Simulation summary

- MgZnSe₂ in P3m1, #156, (0001) biaxial strain, ε = -0.8%: vdW-DF-cx volume 25.0 Å³/atom
- LuAgS₂ in I4₁/amd, #141, (100) biaxial strain, ε = -0.8%: PET-OMat-S (machine-learned potential) volume 21.2 Å³/atom
- BaCd₂S₃ in Cmmm, #65, under 2 GPa pressure: DFT-PBEsol volume 25.8 Å³/atom
- W2Mo2GeSi7 in P4mm, -1.2% biaxial strain in the (001) plane: DFT (r2SCAN) volume 13.3 Å³/atom
- palladosilicide (Pd₂Si), -1.2% uniaxial deformation along [11̄00]: DFT (r2SCAN) volume 14.1 Å³/atom; vs measured: unstrained Pd2Si (P-62m): volume 13.94 Å³/atom (diffraction)
- LiGaS₂ in P3̄m1, #164, (0001) biaxial strain, ε = -3%: DFT-PBE volume 16.0 Å³/atom; vs measured: unstrained LiGaS2 (Pna21): volume 19.90 Å³/atom (diffraction)
- γ-TiAl in P4/mmm: SCAN volume 16.0 Å³/atom
- Ba₂NbZrO₆ in P4/mmm, #123, (100) biaxial strain, ε = -1.5%: SevenNet-0 (machine-learned potential) volume 14.6 Å³/atom
- In₂Ga₂Se₃Te in Cm, #8, (100) biaxial strain, ε = +2%: DFT (LDA) volume 27.6 Å³/atom
- InGa₃Se₄ in P3m1, #156: DFT (LDA) volume 24.5 Å³/atom
- In₃GaAs₄ in Cm, #8: DFT (r2SCAN) volume 27.0 Å³/atom
- ReSSe in R3m, #160: r2SCAN+D3(BJ) (remark: doubtful) volume 18.8 Å³/atom
- Y₂InGaO₆ in P6̄m2, #187, -1% uniaxial deformation along [112̄0]: DFT-PBEsol volume 13.1 Å³/atom
- NiPb₃P₄ in I4̄2m, #121: DFT-PBE volume 26.1 Å³/atom
- InScO₃ in P3m1, #156: DFT (r2SCAN) volume 11.8 Å³/atom
- 4H-SnSe₂: DFT (LDA) volume 24.2 Å³/atom; vs measured: SnSe2 (P-3m1): volume 25.74 Å³/atom (diffraction)
- SiO₂ in Cmcm, #63: AM05 volume 18.2 Å³/atom; vs measured: SiO2 (P3221): volume 12.55 Å³/atom (diffraction)
- Zr₂Ta₃C₅ in R3̄m, #166: MACE-MPA-0 (machine-learned potential) volume 11.9 Å³/atom
- WO3 in P4/nmm: DFT-PBEsol volume 13.9 Å³/atom; vs measured: volume 13.83 Å³/atom (diffraction)
- rock-salt SnSb in Fm3̄m, #225: DFT-PBE volume 29.7 Å³/atom; vs measured: volume 28.79 Å³/atom (diffraction)
- Pt₄S₃Se₃Te₂ in Pm, #6, +1.6% uniaxial deformation along [010]: DFT-PBEsol volume 20.5 Å³/atom
- MoSSe in P6̄m2, #187, P6̄m2 site ordering, fraction of unlike pairs = 5%: PBE+D3(BJ) volume 18.5 Å³/atom
- HfTiC in R3m, #160, (101̄0) biaxial strain, ε = +0.5%: DFT-PBE volume 15.0 Å³/atom
- HfRuTiN₃ in P3m1, #156: MACE-MPA-0 (machine-learned potential) volume 10.4 Å³/atom
- LiAgO in I4/mmm, #139: DFT-PBE volume 13.7 Å³/atom
- MgCd₃Hg₃Te₇ in R3m, #160, (0001) biaxial strain, ε = +1%: PET-OMat-S (machine-learned potential) volume 36.8 Å³/atom
- Pt₄NiAl₅ in P3m1, #156: DFT-PBE volume 17.0 Å³/atom
- wurtzite GaAs: GFN1-xTB (tight binding) volume 24.1 Å³/atom; vs measured: GaAs (F-43m): volume 22.59 Å³/atom (diffraction)
- HgZn₄S₅ in R3m, #160, -0.5% uniaxial deformation along [11̄00]: Stillinger-Weber (force field) volume 20.8 Å³/atom
- SrPbP in P6̄m2, #187, under 4 GPa pressure: PET-OMat-S (machine-learned potential) volume 27.2 Å³/atom
- TiWN₂ in R3̄m, #166, under 4 GPa pressure: DFT-PBEsol volume 9.5 Å³/atom
- CaGa₂ in P6₃/mmc, #194, (0001) biaxial strain, ε = -1%: DFT (r2SCAN) volume 20.8 Å³/atom